Q: What does DFT (LDA) give for AlGaSe2 (Cm) (on the lattice of AlGaTe2)?
A: The calculated lowest direct band-gap energy E_dir is 0.371 eV.

Task: estimate the HSE06@PBE result for LaYAl2O6 (No. 44) (-1.6% uniaxial strain along [100]).
Answer: calculated lowest direct band-gap energy E_dir 6.026 eV

In experiments on Xe (fcc, Fm-3m) at ambient pressure, the band gap is 9.3 eV.
Q: What does DSH give for Xe (No. 225) (at 4 GPa)?
A: The calculated lowest direct band-gap energy E_dir is 9.330 eV.

Task: estimate the TPSSh result for NaInSbH (No. 186).
Answer: calculated lowest direct band-gap energy E_dir 1.408 eV

Task: estimate the DFT-HSE06 result for Ge3ZrO8 (No. 111).
Answer: calculated lowest direct band-gap energy E_dir 3.527 eV

Q: What does DFT-HSE06 give for Hg2MgSTe2 (No. 119)?
A: The calculated lowest direct band-gap energy E_dir is 1.054 eV.

Q: What does DFT-PBEsol give for KO (No. 64) (+0.75% uniaxial strain along [100])?
A: The calculated lowest direct band-gap energy E_dir is 2.555 eV.

Task: estimate the HSE06+D3(BJ) result for C6H2I4 (P21/c).
Answer: calculated lowest direct band-gap energy E_dir 3.523 eV and hole effective mass mh* harmonically averaged over directions 1.314 m_e

Q: What does DFT-HSE06 give for In5AlAs6 (Pm)?
A: The calculated lowest direct band-gap energy E_dir is 0.726 eV.

Task: estimate the DFT-HSE06 result for tetragonal SrMoO4 (at 8 GPa).
Answer: calculated lowest direct band-gap energy E_dir 5.370 eV

Task: estimate the DFT-HSE06 result for MgHg4STe4 (No. 119).
Answer: calculated lowest direct band-gap energy E_dir 0.571 eV

Q: What does DFT-r2SCAN give for MgCd2Hg2S5 (No. 160) (at 8 GPa)?
A: The calculated lowest direct band-gap energy E_dir is 0.995 eV.

Q: What does HSE12s give for PbH3F (No. 62)?
A: The calculated lowest direct band-gap energy E_dir is 5.812 eV.

Task: estimate the vdW-DF result for Li2CaMgBr6 (R3) (on the lattice of Li2CaMgCl6).
Answer: calculated lowest direct band-gap energy E_dir 5.031 eV

Q: What does TASK give for Hg2Al3GaTe8 (No. 5)?
A: The calculated lowest direct band-gap energy E_dir is 2.027 eV.

Task: estimate the PBEsol+D3(BJ) result for CdGa4Se7 (No. 15) (remark: doubtful: the gap is so narrow that the bands may be crossed or inverted).
Answer: calculated lowest direct band-gap energy E_dir 0.017 eV

Task: estimate the DD-r2SCANH result for C6H6N2O2Te (No. 2) (+2% biaxial strain in the (001) plane, other dimensions held).
Answer: calculated lowest direct band-gap energy E_dir 4.391 eV

Task: estimate the optPBE-vdW result for C4H8I4Sn (No. 114) (at 6 GPa).
Answer: calculated lowest direct band-gap energy E_dir 2.696 eV

Task: estimate the DFT-HSE06 result for BaCa2GaO4F (No. 140) (-3% biaxial strain in the (001) plane).
Answer: calculated lowest direct band-gap energy E_dir 6.267 eV, E_strain 18.43 meV per atom and avg. in-plane stress (+ = tension) -7.330 GPa

Experiment gives Y2O3 (Ia-3) an optical gap of 5.61 eV (polycrystal, Tauc analysis of the UV absorption edge).
Q: What does mBJ give for Gd2S3-type Y2O3 (No. 62)?
A: The calculated lowest direct band-gap energy E_dir is 4.099 eV.

Q: What does B3LYP give for C4H5NO4S (No. 2) (+1.5% biaxial strain in the (001) plane)?
A: The calculated lowest direct band-gap energy E_dir is 5.359 eV.

Q: What does PBEsol0 give for YBiO4 (No. 141) (-2.4% biaxial strain in the (001) plane)?
A: The calculated lowest direct band-gap energy E_dir is 3.062 eV.

Task: estimate the rVV10 result for XeF2 (No. 139) (at 2 GPa).
Answer: calculated lowest direct band-gap energy E_dir 2.120 eV

Task: estimate the evGW@r2SCAN result for C14H8Se2 (No. 14).
Answer: calculated lowest direct band-gap energy E_dir 4.760 eV

Task: estimate the HSE06+D3(BJ) result for C32H16O6 (P21/c) (at 1 GPa).
Answer: calculated lowest direct band-gap energy E_dir 1.521 eV

Task: estimate the DFT-HSE06 result for BaCaAg2As2 (P-3m1).
Answer: calculated lowest direct band-gap energy E_dir 0.531 eV

Q: What does DD-r2SCANH give for YGaI2Cl2 (No. 2) (-1% biaxial strain in the (001) plane)?
A: The calculated lowest direct band-gap energy E_dir is 3.335 eV.

Task: estimate the HSE12 result for LiAgB2S4 (No. 82).
Answer: calculated lowest direct band-gap energy E_dir 3.764 eV

Q: What does GW (G₀W₀@r2SCAN) give for SnSb2Te4 (No. 166) (-1.5% uniaxial strain along [1-100])?
A: The calculated lowest direct band-gap energy E_dir is 0.432 eV.

Q: What does DFT-HSE06 give for In4Al3P6As (No. 160)?
A: The calculated lowest direct band-gap energy E_dir is 1.917 eV.

In experiments on unstrained SiO2 (P42/mnm), the optical gap is 8.75 eV (single crystal, 290 K, optical absorption threshold).
Task: estimate the DD-RSH-CAM result for SiO2 (No. 14) (-2.25% biaxial strain in the (100) plane).
Answer: calculated lowest direct band-gap energy E_dir 10.95 eV

Q: What does PBE0 give for Na2La2BiCl5 (No. 139)?
A: The calculated lowest direct band-gap energy E_dir is 1.110 eV.